Q: What does DFT-HSE06 give for YAgTe$_{2}$ (Pnma, no. 62)?
A: The calculated band gap is 1.8 eV.

Q: What does DFT-PBEsol give for the cation-first junction between AlP and underlying Si$_{3}$Ge held at +1% strain?
A: The size of the barrier's strain is 1.45 %.

Task: estimate the r2SCAN+rVV10, averaged at 300 K result for InOCl (Pmmn).
Answer: mean hole mass 1.70 mₑ

Q: What does HSE06+D3 give for CdAl2Te4 (I-42m)?
A: The formation energy is -0.5 eV per atom.

Q: What does DFT-r2SCAN give for CdUO4 (Cmmm)?
A: The volume is 14 Å³ per atom.
Experiment gives it a volume of 14.09 Å³/atom (diffraction).

Task: estimate the RPBE result for Ba$_{3}$PdO (Pnma, no. 62) (compare: mixture).
Answer: volume in RPBE 32.44 Å³ per atom and formation energy in RPBE -1.138 eV per atom

Task: estimate the VASP (PBEsol with hybrid band edges) result for GeO$_{2}$ grown in a hydrogen ambient (10^0 bar, 1000 °C, anion share 1) with Al at a doping level of 10^15.5 cm⁻³ (remark: hydrogen from H2 or its compound with the anion, whichever gives it the lower chemical potential).
Answer: Fermi level at 300 K 3.45 eV and acceptor level 0.313 eV

Q: What does VASP (PBEsol) give for ZnTe containing 10^17 P atoms/cm³, grown at 700 °C and anion richness 0.3 (0 = anion-poor, 1 = anion-rich) (remark: an upper limit)?
A: The log10 of the compensating charge per cm³ is 12.

Task: estimate the DFT-r2SCAN result for the (112) facet of BaAuSi (Immm, no. 71).
Answer: surface energy 0.6 J/m²

Task: estimate the DFT-r2SCAN result for LaLuS$_{3}$ (Pnma, no. 62).
Answer: density 5.59 g/cm³, energy above competing phases -7 meV/atom and cohesive energy 5.87 eV/atom

Q: What does DFT-r2SCAN give for NaBaSrPt (P3m1)?
A: The magnetic moment is 0.0 μB per atom.

Task: estimate the DFT-r2SCAN result for SmIrSi$_{3}$ (I4mm, no. 107).
Answer: density 8.14 g/cm³, energy above competing phases -25 meV/atom and states at Fermi level 0.27 per eV per atom

Q: What does DFT-r2SCAN give for DyCoSi$_{3}$ (P-6m2, no. 187)?
A: The bulk modulus is 141 GPa.

Task: estimate the DFT-HSE06 result for Li4PbS4 (I-42m).
Answer: calculated band gap 2.8 eV

Q: What does DFT-PBE give for the (0001) facet of Y$_{2}$Hf$_{4}$W$_{9}$Re$_{3}$ (P-3m1, no. 164)?
A: The surface energy is 2.2 J/m².

Task: estimate the DFT-PBEsol result for Pr$_{2}$O$_{2}$Te (praseodymium oxytelluride) (I4/mmm, no. 139).
Answer: PBEsol gap of the bands other than f, at the valence in the Hubbard-I limit 1.6 eV